Computed values

[Boltzmann equation in r2SCAN] Al₄Ti₈C₃O (P-3m1): r2SCAN BTE coherent share of κ_lat at room temperature = 0.86 %, mean relative spectral width of the phonon modes at room temperature from Boltzmann transport theory at the r²SCAN level = 0.56 %
[HSEsol] magnesium tetraphosphide (MgP₄) (P2₁/c): volume = 19.2 Å³/atom [experiment: volume = 19.46 Å³/atom (diffraction)]
[DFT-r2SCAN] MnGa2 (P4/mmm): mean imaginary relative permittivity ε″ due to interband transitions in the 800–2500 nm range = 12.8, volume-normalized absorption cross-section of a small spherical particle in water, averaged over λ = 700–1350 nm = 8.93 μm² per μm³, volume-normalized absorption cross-section of a small spherical particle in water, averaged over λ = 400–700 nm = 9.8 μm² per μm³
[DFT-r2SCAN] SrFe2As2 (I4/mmm): net magnetization = 0.00 μ_B/atom
[DFT-HSE06] bismuth indate (BiInO₃) (Pcca): calculated minimum direct energy gap = 2.57 eV, calculated band gap including spin-orbit coupling = 2.45 eV, density ρ = 7.79 g/cm3, signed distance to the hull of all other phases (positive above) = 60 meV/atom
[DFT-r2SCAN] ThMnCo4 (Cmmm), (041) surface: work function Φ = 3.83 eV
[DFT-HSE06] InScS₃ (I4₁/amd): enthalpy of formation = -1.39 eV/atom
[Boltzmann equation in r2SCAN+rVV10] AlGaAg₂Te₄ (I-4): r2SCAN BTE coherent share of κ_lat at room temperature = 5.16 %, κL,max/κL,min at room temperature (r2SCAN, BTE) = 1.11, smallest eigenvalue of the κL tensor at room temperature (r2SCAN-BTE) = 1.45 W/m-K, mean relative spectral width of the phonon modes at room temperature from Boltzmann transport theory at the r²SCAN level = 2.89 %, average κ_lat (r2SCAN+vdW, 300 K) = 1.55 W/m-K
[DFT-r2SCAN] CdAg₂SiSe₂S₂ (C2): r2SCAN-BTE phonon thermal conductivity at room temperature, maximised over all directions = 0.51 W/m-K
[DFT-r2SCAN] Nb₁₂Li₃O₃₁ (Pm): volume = 12.8 Å³/atom
[DFT-HSE06] RbGd2CuS4 (Cmcm): calculated minimum direct energy gap = 2.09 eV
[DFT-r2SCAN] AlBa₃As₃ (Cmce): density ρ = 4.78 g/cm3, signed distance to the hull of all other phases (positive above) = -46 meV/atom, cohesive energy per atom = 3.90 eV/atom [experiment: density = 4.87 g/cm³ (orthorhombic, 200 K, from X-ray cell)]